First-principles data

monoclinic BiHgMg2Na7O12Te (space group P2) / first-order quasi-harmonic phonons in HSE06 (with r2SCAN's k-mesh correction) / HSE06 volume at 300 K including vibrational effects: 12.32 Å^3/atom / absolute ratio of negative- to positive-Grüneisen mode contributions to thermal expansion at 300 K (HSE06): 0.00 %
zinc-blende AlAs (space group F-43m) / first-order quasi-harmonic phonons in HSE06 (with r2SCAN's k-mesh correction) / HSE06 volume at 300 K including vibrational effects: 23.09 Å^3/atom / absolute ratio of negative- to positive-Grüneisen mode contributions to thermal expansion at 300 K (HSE06): 26 % [observed: volume = 22.67 Å³/atom (diffraction)]
tetragonal O4SiZr (space group I41/amd) / first-order quasi-harmonic phonons in HSE06 (with r2SCAN's k-mesh correction) / HSE06 volume at 300 K including vibrational effects: 10.97 Å^3/atom / absolute ratio of negative- to positive-Grüneisen mode contributions to thermal expansion at 300 K (HSE06): 14 % / lattice thermal expansion coefficient (1/a)(da/dT) at 300 K using HSE06: 2.3 ppm/°C / HSE06 α_b at 300 K: 2.3 ppm/°C / coefficient of linear thermal expansion α_c along c at 300 K calculated with the HSE06 hybrid functional: 4.1 ppm/°C / HSE06 minimum directional coefficient of thermal expansion α_min at 300 K: 2.3 ppm/°C [observed: volume = 10.94 Å³/atom (diffraction), linear thermal expansion coefficient = 3.7 10⁻⁶/K (single crystal, in the basal plane, average coefficient), linear thermal expansion coefficient = 4.43 10⁻⁶/K (zircon, along c, 313 K)]
ScSbO4 (space group P21/c) / first-order quasi-harmonic phonons in HSE06 (with r2SCAN's k-mesh correction) / HSE06 volume at 300 K including vibrational effects: 11.85 Å^3/atom / absolute ratio of negative- to positive-Grüneisen mode contributions to thermal expansion at 300 K (HSE06): 1 %
CaB2C14 (space group Fmm2) / first-order quasi-harmonic phonons in HSE06 (with r2SCAN's k-mesh correction) / HSE06 volume at 300 K including vibrational effects: 11.76 Å^3/atom / absolute ratio of negative- to positive-Grüneisen mode contributions to thermal expansion at 300 K (HSE06): 17 %
orthorhombic AlDyO3 (space group Pnma) / first-order quasi-harmonic phonons in HSE06 (with r2SCAN's k-mesh correction) / HSE06 volume at 300 K including vibrational effects: 10.23 Å^3/atom / absolute ratio of negative- to positive-Grüneisen mode contributions to thermal expansion at 300 K (HSE06): 0.00 %
hexagonal CuLaO2 (space group P63/mmc) / first-order quasi-harmonic phonons in HSE06 (with r2SCAN's k-mesh correction) / HSE06 volume at 300 K including vibrational effects: 18.20 Å^3/atom / absolute ratio of negative- to positive-Grüneisen mode contributions to thermal expansion at 300 K (HSE06): 27 % [observed: CuLaO2 (R-3m): volume = 18.10 Å³/atom (diffraction)]
CuAl2-type NiTa2 (space group I4/mcm) / first-order quasi-harmonic phonons in HSE06 (with r2SCAN's k-mesh correction) / HSE06 volume at 300 K including vibrational effects: 15.55 Å^3/atom / absolute ratio of negative- to positive-Grüneisen mode contributions to thermal expansion at 300 K (HSE06): 0.00 % [observed: volume = 15.55 Å³/atom (diffraction)]
Ga4Si3P3N13 (space group P-43n) / first-order quasi-harmonic phonons in HSE06 (with r2SCAN's k-mesh correction) / HSE06 volume at 300 K including vibrational effects: 11.29 Å^3/atom / absolute ratio of negative- to positive-Grüneisen mode contributions to thermal expansion at 300 K (HSE06): 7 % / lattice thermal expansion coefficient (1/a)(da/dT) at 300 K using HSE06: 2.5 ppm/°C / HSE06 α_b at 300 K: 2.5 ppm/°C / coefficient of linear thermal expansion α_c along c at 300 K calculated with the HSE06 hybrid functional: 2.5 ppm/°C / HSE06 minimum directional coefficient of thermal expansion α_min at 300 K: 2.5 ppm/°C
calcite-type BO3Sc / first-order quasi-harmonic phonons in HSE06 (with r2SCAN's k-mesh correction) / HSE06 volume at 300 K including vibrational effects: 10.11 Å^3/atom / absolute ratio of negative- to positive-Grüneisen mode contributions to thermal expansion at 300 K (HSE06): 3 % [observed: volume = 9.93 Å³/atom (diffraction)]
rhombohedral B3NO3 (space group R32) / first-order quasi-harmonic phonons in HSE06 (with r2SCAN's k-mesh correction) / HSE06 volume at 300 K including vibrational effects: 10.20 Å^3/atom / absolute ratio of negative- to positive-Grüneisen mode contributions to thermal expansion at 300 K (HSE06): 7 %
tetragonal Be2GaLiSe4 (space group I-4) / first-order quasi-harmonic phonons in HSE06 (with r2SCAN's k-mesh correction) / HSE06 volume at 300 K including vibrational effects: 19.92 Å^3/atom / absolute ratio of negative- to positive-Grüneisen mode contributions to thermal expansion at 300 K (HSE06): 3 %
CaF2-type CoSi2 / first-order quasi-harmonic phonons in HSE06 (with r2SCAN's k-mesh correction) / HSE06 volume at 300 K including vibrational effects: 12.51 Å^3/atom / absolute ratio of negative- to positive-Grüneisen mode contributions to thermal expansion at 300 K (HSE06): 0.00 % [observed: volume = 12.87 Å³/atom (diffraction)]
rhombohedral BeO8Si2Zn3 (space group R3) / first-order quasi-harmonic phonons in HSE06 (with r2SCAN's k-mesh correction) / HSE06 volume at 300 K including vibrational effects: 11.49 Å^3/atom / absolute ratio of negative- to positive-Grüneisen mode contributions to thermal expansion at 300 K (HSE06): 31 %
LiAl2PS2 (space group I-4m2) / first-order quasi-harmonic phonons in HSE06 (with r2SCAN's k-mesh correction) / HSE06 volume at 300 K including vibrational effects: 20.20 Å^3/atom / absolute ratio of negative- to positive-Grüneisen mode contributions to thermal expansion at 300 K (HSE06): 16 % / lattice thermal expansion coefficient (1/a)(da/dT) at 300 K using HSE06: 3.8 ppm/°C / HSE06 α_b at 300 K: 3.8 ppm/°C / coefficient of linear thermal expansion α_c along c at 300 K calculated with the HSE06 hybrid functional: 14.2 ppm/°C / HSE06 minimum directional coefficient of thermal expansion α_min at 300 K: 3.8 ppm/°C
delafossite AlCuO2 (space group R-3m) / first-order quasi-harmonic phonons in HSE06 (with r2SCAN's k-mesh correction) / HSE06 volume at 300 K including vibrational effects: 10.07 Å^3/atom / absolute ratio of negative- to positive-Grüneisen mode contributions to thermal expansion at 300 K (HSE06): 3 % / lattice thermal expansion coefficient (1/a)(da/dT) at 300 K using HSE06: 8.1 ppm/°C / HSE06 α_b at 300 K: 8.1 ppm/°C / coefficient of linear thermal expansion α_c along c at 300 K calculated with the HSE06 hybrid functional: 2.5 ppm/°C / HSE06 minimum directional coefficient of thermal expansion α_min at 300 K: 2.5 ppm/°C [observed: volume = 10.04 Å³/atom (diffraction), linear thermal expansion coefficient = 11 10⁻⁶/K (delafossite, along a), linear thermal expansion coefficient = 4.1 10⁻⁶/K (delafossite, along c)]
monoclinic N4W2Zr (space group Cc) / first-order quasi-harmonic phonons in HSE06 (with r2SCAN's k-mesh correction) / HSE06 volume at 300 K including vibrational effects: 11.40 Å^3/atom / absolute ratio of negative- to positive-Grüneisen mode contributions to thermal expansion at 300 K (HSE06): 0.00 %